Computed values

Compound; Space group; Case; Method; Remark; Result; observed
MoNbS2Se2; P3m1; neutral Nb-on-Mo antisite, 24-atom cell; r²SCAN+D3(BJ)-ATM; doubtful; density of states within about 0.4 eV of the Fermi level 0.449 states/eV per atom; -
ZnSiN2; P3m1; -; optB88-vdW; -; volume 10.8 Å³/atom; -
zinc-blende ZnSe; F-43m; (110) surface, 10.1 Å film; hybrid DFT (HSE06); -; calculated band gap 2.76 eV; ZnSe (F-43m): band gap = 2.7 eV (p-type)
Ag2F; P-3m1; (11-20) surface, 5.8 Å film; DFT (r2SCAN); -; work function 4.53 eV; -
PdTa2Se6; C2/m, no. 12; 2D sheet, 1 layer; r²SCAN+rVV10; -; density of states within about 0.2 eV of the Fermi level 0.112 states/eV per atom; -
Ti5C2N3; R-3m; -; DFT (PBEsol); -; density of states within about 0.4 eV of the Fermi level 0.323 states/eV per atom; -
AlGaO3; R32, no. 155; neutral V(Ga), 40-atom cell; HSEsol; -; "calculated widest gap near the Fermi level 3.711 eV; calculated gap between filled and empty levels 1.264 eV; net spin moment of the cell 3 μB; largest spin moment on one atom 0.591 μB"; AlGaO3 (alloy, R-3c): band gap = 6.45 eV (film, XPS energy-loss onset)
monoclinic germanium phosphide; C2/m, no. 12; 2D sheet, 2 layers; DFT (r2SCAN); -; ionization potential 5.35 eV; -